Computed values

## CeSn3 (Pm-3m)
AM05 results
elastic stiffness c33: 107 GPa
elastic stiffness c44: 47.8 GPa
elastic stiffness c66: 47.8 GPa

## CaO (calcia)
rVV10 results
zone-center TO phonon frequency: 276 cm⁻¹
measured: zone-centre TO phonon = 300 cm⁻¹ (infrared)

## Ba3ThSe7 (Imm2)
B3LYP results
a-axis length: 5.942 angstrom
unit-cell parameter b: 12.778 angstrom
c: 9.781 angstrom

## BaMn2P2 (I4/mmm)
SCAN results
a-axis length: 4.017 angstrom
c: 13.040 angstrom
measured: a = 4.038, c = 13.065 Å (ThCr2Si2-type tetragonal, 300 K, powder XRD)

## BiSbTeSe2 (R3m)
RPBE results
remark: it relaxed far from the starting structure; of the electrons alone, at long wavelengths
refractive index: 3.70
optical anisotropy Δn: 2.26

## Ti4O7 (P-1)
revTPSS results
magnetic moment per atom: 0.1 μB/atom

## fluorite-type LaH2 (Fm-3m)
r2SCAN results
atomic volume: 15 Å³ per atom
measured: volume = 15.17 Å³/atom (diffraction)

## Cs2CdGe3S8 (P2_12_12_1)
r2SCAN-L results
a-axis length: 7.472 angstrom
unit-cell parameter b: 12.849 angstrom
c: 17.188 angstrom
measured: a = 7.419, b = 12.51, c = 17.084 Å (293 K, diffraction, on the paper's own axes)

## SrGe2 (P-3m1)
PBE results
atomic volume: 26 Å³ per atom
measured: volume = 25.11 Å³/atom (diffraction)

## spinel CuRh2S4 (Fd-3m)
vdW-DF2 results
ΔE_f: -0.5 eV/atom

## L21 Co2FeGa
r2SCAN+D4 results
magnetic moment per atom: 1.3 μB/atom
measured: saturation moment per atom = 1.26 μB

## tetragonal bismuthyl chloride (P4/nmm)
PBEsol results
remark: the highest of several in any direction
LO phonon frequency at Γ: 522 cm⁻¹

## orthorhombic perovskite lanthanum indium oxide
HSE06+D3 results
a-axis length: 5.898 angstrom
unit-cell parameter b: 8.155 angstrom
c: 5.672 angstrom
measured: a = 5.941, b = 8.219, c = 5.725 Å (orthorhombic perovskite, single crystal, Pnma setting, on the paper's own axes)

## La2MgTiO6 (lanthanum magnesium titanate) (P2_1/c)
r2SCAN+D3 results
remark: of the electrons alone, at long wavelengths
refractive index: 2.20
optical anisotropy Δn: 0.0327

## rock-salt sodium hydride
PBE+D3 results
ΔE_f: -0.3 eV/atom
measured: formation enthalpy = -13.7 kcal/mol (rock-salt, 298 K)

## orthorhombic LuFeO3 (Pnma)
PBE+U results
Fe spin moment: 3.83 μB
measured: LuFeO3 (P63cm): ordered moment = 2.84 μB (for Fe, 6 K, neutron diffraction)